Simulation summary

Q: What does LDA give for cubic MnCr2O4 in #216?
A: The magnetization M is 0.9 μ_B/atom.
Experimentally, MnCr2O4 (phase not stated) has a saturation moment per atom of 0.171 μB (4.2 K, measured at 10 kOe).

Q: What does PBE+U give for CsK2Mn2F7 in I4/mmm?
A: The cell parameter a is 4.320 Å and the lattice constant c is 22.18 Å.

Q: What does PBEsol+U give for orthorhombic SiGeO4 in #65?
A: The Voigt–Reuss–Hill shear modulus is 165.7 GPa and the Young's modulus (Voigt–Reuss–Hill average) is 412.4 GPa.

Q: What does PBE give for GdScO3 in Pnma (+3% uniaxial strain along [100])?
A: The volume per atom is 13 Å³/atom.
When unstrained GdScO3 (Pnma) is measured, the volume is 12.47 Å³/atom (diffraction).

Q: What does SevenNet-0 (machine-learned potential) give for tetragonal LaSn2NbO6 in #123?
A: The lowest zone-center optical phonon frequency (negative if imaginary) is -383.4 cm^-1.

Q: What does SCAN give for t-HfO2?
A: The calculated band-gap energy is 5.3 eV.
In the lab, HfO2 (phase not stated) shows a band gap of 5.68 eV.

Task: estimate the HSE06@PBE result for tetragonal Na3AsS4 in #114 (biaxially strained by -2.4% in the (100) plane).
Answer: calculated band-gap energy 2.4 eV

Q: What does LDA give for 1T-HfS2 in P-3m1 (+2% biaxial strain in the (0001) plane)?
A: The volume per atom is 21 Å³/atom.

Q: What does PBE give for LiHgSi12 in P6/mmm?
A: The volume per atom is 30 Å³/atom.

Q: What does r2SCAN+D3(BJ) give for WHfS4 in P-6m2?
A: The ρ_calc is 6.833 g/cc, the average nearest-neighbor distance is 2.476 Å, the cell parameter a is 3.339 Å, the lattice constant c is 12.35 Å and the Hf-site bond length averaged over the 6 nearest neighbours is 2.506 Å.

Q: What does r2SCAN give for monoclinic In6Se7 in #11 (-2% uniaxial deformation along [100])?
A: The d_max from Se to its first coordination shell is 3.159 Å and the average lateral strain is 0.621 %.

Q: What does r2SCAN give for monoclinic PtCu3 in #12?
A: The volume per atom is 13 Å³/atom.

Q: What does PET-OMat-S (machine-learned potential) give for orthorhombic Ta3Ru2Al3 in #25?
A: The lowest zone-center optical phonon frequency (negative if imaginary) is -51.69 cm^-1.

Q: What does PBEsol give for Hf3Zr2N5 in R-3m (-2.25% biaxial strain in the (0001) plane, other dimensions held) (remark: doubtful)?
A: The elastic strain energy is 25.52 meV/atom.

Task: estimate the PBEsol result for orthorhombic CaTiO3 (+1% uniaxial deformation along [001], cell otherwise fixed).
Answer: calculated band-gap energy 2.4 eV
As measured, unstrained CaTiO3 (Pnma) has a band gap of 3.5 eV (powder).

Q: What does PBEsol give for GaScO3 in R3m (on the lattice of GaAlO3)?
A: The directionally averaged hole effective mass (harmonic mean) is 1.367 mₑ.

Task: estimate the PBEsol result for NaCl-type SnSe (biaxially strained by +1% in the (001) plane).
Answer: calculated band-gap energy 0.0 eV
Experiment gives unstrained SnSe (orthorhombic Pnma layered) a band gap of 0.94 eV (powder, 300 K, diffuse reflectance).

Task: estimate the LDA result for trigonal Al2CS in #156.
Answer: directionally averaged hole effective mass (harmonic mean) 0.551 mₑ, Voigt–Reuss–Hill shear modulus 62.02 GPa, Young's modulus (Voigt–Reuss–Hill average) 154.5 GPa, second-order elastic constant C11 231.1 GPa and second-order elastic constant C12 72.20 GPa

Q: What does PBEsol give for Mg2Cd2SeTe3 in Fmm2 (+2.4% biaxial strain in the (001) plane) (remark: doubtful)?
A: The εs is 10.

Task: estimate the PBE result for trigonal Cu2SSe in #156.
Answer: volume per atom 19 Å³/atom

Q: What does PBEsol give for trigonal Al2AsSb in #156 (biaxially strained by -2% in the (0001) plane)?
A: The volume per atom is 25 Å³/atom.

Task: estimate the EAM (force field) result for orthorhombic NiCu in #65.
Answer: volume per atom 12 Å³/atom

Q: What does AM05 give for orthorhombic VSi in #65 (using the TiSi cell parameters)?
A: The electronic DOS in a window of about ±0.2 eV centered on the Fermi energy is 0.976 states/eV per atom.

Q: What does SevenNet-l3i5 (machine-learned potential) give for trigonal La2YTiO6 in #156?
A: The volume per atom is 14 Å³/atom.

Q: What does LDA give for orthorhombic InGaPAs in #25 (biaxially strained by -1.5% in the (001) plane)?
A: The lowest zone-center optical phonon frequency (negative if imaginary) is 62.98 cm^-1.

Task: estimate the optB88-vdW result for trigonal Mo3TiS5Se3 in #156.
Answer: volume per atom 20 Å³/atom

Q: What does PBEsol give for trigonal Zn8S7Se in #156 (at a pressure of 10 GPa)?
A: The cell parameter a is 3.681 Å, the lattice constant c is 24.12 Å, the ρ_calc is 4.848 g/cc, the average nearest-neighbor distance is 2.249 Å, the shortest Se nearest-neighbour distance is 2.321 Å and the d_max from Se to its first coordination shell is 2.347 Å.

Task: estimate the LDA result for tetragonal LiBiO2 in #99.
Answer: formation enthalpy -1.7 eV per atom

Task: estimate the PBEsol result for rhombohedral RuNiSi4 in #166.
Answer: cell parameter a 3.866 Å, lattice constant c 19.42 Å, ρ_calc 5.391 g/cc, average nearest-neighbor distance 2.355 Å, shortest Ru nearest-neighbour distance 2.410 Å and d_max from Ru to its first coordination shell 2.448 Å

Task: estimate the PBEsol result for trigonal In3P2As in #156.
Answer: K0 63 GPa

Q: What does LDA give for an ultrathin sheet of BSb?
A: The calculated band-gap energy is 0.3 eV.

Task: estimate the LAK result for trigonal ZrSn3S4Se4 in #156 (biaxially strained by -1.2% in the (0001) plane).
Answer: calculated band-gap energy 0.5 eV